At the PBEsol level, Ir2AuZn3(101) (P4/mmm, tetragonal) (11.6 Å film) shows a surface energy of 2.01 J/m².

According to optB88-vdW, Zr2TiCN2 (P3m1, trigonal) has a density of states within about 0.4 eV of the Fermi level of 0.339 states/eV per atom.

According to r2SCAN, Cd4La3GdPd8 (R-3m, rhombohedral) (remark: doubtful: it includes the strain energy of another functional's geometry) has an energy of mixing from CdLaPd2 and CdGdPd2 in the R-3m structure of 9.211 meV/atom.

At the r2SCAN level, Zr2CoSi(010) (Pmc2_1, orthorhombic) (15.9 Å film) shows a surface energy of 2.08 J/m².

According to r2SCAN, the H(O) defect (site 1 of 4) in TaVO5 (Pnma, orthorhombic) (1 in 20) has a lattice constant a of 11.87 Å, a lattice constant b of 5.542 Å, a lattice constant c of 6.916 Å, a mean distance from the doped site to its 2 nearest neighbours of 1.986 Å and a change in volume per atom of -1.206 %.

According to PBEsol, a neutral Pd vacancy in YPd4Ga8 (C2/m) (26-atom cell, from the pure elements) has a defect formation energy of 1.42 eV.

At the r2SCAN+SOC level, a neutral W vacancy (site 1 of 2) in TiNbW4N6 (Pmm2) (48-atom cell, from the pure elements) shows a defect formation energy of -2.01 eV.

At the HSE06 level, the V(Se)^0 defect (site 2 of 3) in HgZn5S3Se3 (Pm, monoclinic) (24-atom cell) shows a computed widest gap near the Fermi level of 1.920 eV and a computed gap between filled and empty levels of 1.920 eV.

At the r2SCAN-L level, the V(Ru)^0 defect (8-fold site) in Sc4Ru3Ga (R-3m, rhombohedral) (32-atom cell, from the pure elements) (remark: doubtful: it includes the strain energy of another functional's geometry) shows a defect formation energy of 1.57 eV.

At the r2SCAN+rVV10 level, the V(Co)^0 defect (site 2 of 4) in TaNb3Co8 (P3m1, trigonal) (36-atom cell) shows a density of states within about 0.4 eV of the Fermi level of 1.155 states/eV per atom, a spin polarisation near the Fermi level of -14.33 %, a net spin moment of the cell of 41.55 μB and a largest spin moment on one atom of 1.786 μB.

According to optPBE-vdW, the V(Se)^0 defect in MgZn5S5Se (P3m1, trigonal) (48-atom cell, from the pure elements) has a defect formation energy of 3.20 eV.

According to SG4, Pt2Sn3(10-11) (R-3c, rhombohedral) (11.1 Å film) (remark: doubtful: it includes the strain energy of another functional's geometry) has a surface energy of 1.12 J/m².

At the LDA level, the In(Ta) defect in tantalum tetratelluride (TaTe4) (C2/c, monoclinic) (1 in 6) (remark: doubtful: it includes the strain energy of another functional's geometry) shows a substitution energy of 1.64 eV.

At the r2SCANh level, the S(As)^0 defect in KAsS3 (P2_1, monoclinic) (30-atom cell) shows a computed gap between filled and empty levels of 1.238 eV, a net spin moment of the cell of 1 μB and a largest spin moment on one atom of 0.282 μB.

At the SevenNet-0 (machine-learned potential) level, W2MoCrN4 (P-6m2) shows an energy of formation of -0.33 eV per atom.

According to rev-vdW-DF2, the In(Cu)^0 defect (site 4 of 4) in AgCu3In (P-1, triclinic) (30-atom cell, from the pure elements) (remark: doubtful: it includes the strain energy of another functional's geometry) has a defect formation energy of 0.66 eV.

At the PBEsol level, Cd substituting for In in InAlSb2 (R3m) (under -1% of biaxial strain in the (0001) plane ({111} on the underlying cubic axes), 1 in 7) shows a lattice constant a of 4.440 Å, a lattice constant c of 22.17 Å, a mean distance from the doped site to its 4 nearest neighbours of 2.755 Å and a change in volume per atom of 0.407 %.

At the PBEsol level, ZrPt4Pd (Cmcm, orthorhombic) shows a lowest optical phonon at the zone centre (negative if imaginary) of 79.10 cm⁻¹.

Experiment gives undoped Pb3O4 (red lead, P42/mbc) a band gap of 2.25 eV. According to HSE06, the Ti(Pb) defect (3-fold site) in minium (trilead tetraoxide) (1 in 12) has a computed widest gap near the Fermi level of 2.467 eV and a computed gap between filled and empty levels of 2.467 eV.

At the HSE06 level, V7Rh (Im-3m, cubic) shows a density of states within about 0.4 eV of the Fermi level of 0.941 states/eV per atom.

According to HSE06, the Ga(Hg) defect (site 2 of 2) in Hg2GeSe4 (I-4, tetragonal) (1 in 10) has a computed gap between filled and empty levels of 0.000 eV.

According to HISS, a (001) film of ScNiAl2 (about 13 Å thick, with Ga for the outermost Al) has a computed band gap of 0.00 eV.

According to optB88-vdW, the (0001) surface of AuAl (P63/mcm) (9.5 Å film) has a density of states within about 0.2 eV of the Fermi level of 0.310 states/eV per atom.

Experiment gives HgCr2Se4 (Fd-3m) an ordered moment of 3 μB (for Cr, 2 K, saturation magnetization per Cr ion). At the PBEsol level, HgCr2Se4 (I41/amd) shows a density of states within about 0.4 eV of the Fermi level of 0.221 states/eV per atom, a spin polarisation near the Fermi level of 72.39 % and a largest spin moment on one atom of 2.911 μB.